Calculated properties

[TM] HfTa4Mo in Amm2: mean atomic volume = 18 Å³/atom
[SevenNet-0+D3(BJ) (machine-learned potential)] C6H18B3Cl6N3Ge3 in R3c: mean atomic volume = 12 Å³/atom
[r2SCAN] Mg2AgAuS4 in Cmmm: mean atomic volume = 20 Å³/atom
[PBEsol] CoAuAgSn2 in P3m1, opposite spins on successive (0001) layers: mean atomic volume = 19 Å³/atom
[LDA] MnTeS2 in R-3m: mean atomic volume = 19 Å³/atom
[r2SCAN] Sr2AuP in R3m: mean atomic volume = 32 Å³/atom
[r2SCAN] Mg4Zn3O7 in R-3m, under biaxial strain of -1% in the (0001) plane: mean atomic volume = 9 Å³/atom
[HSE06+D3(BJ)] C18H8N4Se2 in C2/m, pressurized to 1 GPa: mean atomic volume = 10 Å³/atom
[r²SCAN+rVV10] CoNi2CuSn4 in P3m1: mean atomic volume = 17 Å³/atom
[PBEsol] Ni3Fe in I4/mmm: mean atomic volume = 11 Å³/atom [experiment: Ni3Fe (Pm-3m): volume = 11.14 Å³/atom (diffraction)]
[HSEsol] RuCuAl2 in P4/mmm: mean atomic volume = 13 Å³/atom
[r2SCAN] barium metaborate in R3c, ε_[0001] = +1%, uniaxial: mean atomic volume = 14 Å³/atom [experiment: unstrained BaB2O4 (R3c): volume = 13.87 Å³/atom (298 K, diffraction)]
[SevenNet-0 (machine-learned potential)] TaWIr6 in P-6m2, under biaxial strain of -2% in the (0001) plane: mean atomic volume = 15 Å³/atom
[LDA] copper(II) sulphide in C2/m (remark: doubtful: it relaxed to a cell whose proportions differ from the given one's by over 8%): mean atomic volume = 13 Å³/atom [experiment: CuS (P63/mmc): volume = 17.01 Å³/atom (diffraction)]
[PET-OMat-S (machine-learned potential)] Cs2CrBr6 in Fm-3m, ε_[110] = +3%, uniaxial: mean atomic volume = 37 Å³/atom
[MACE-MPA-0 (machine-learned potential)] TaNiB in Cmcm, pressurized to 8 GPa: mean atomic volume = 11 Å³/atom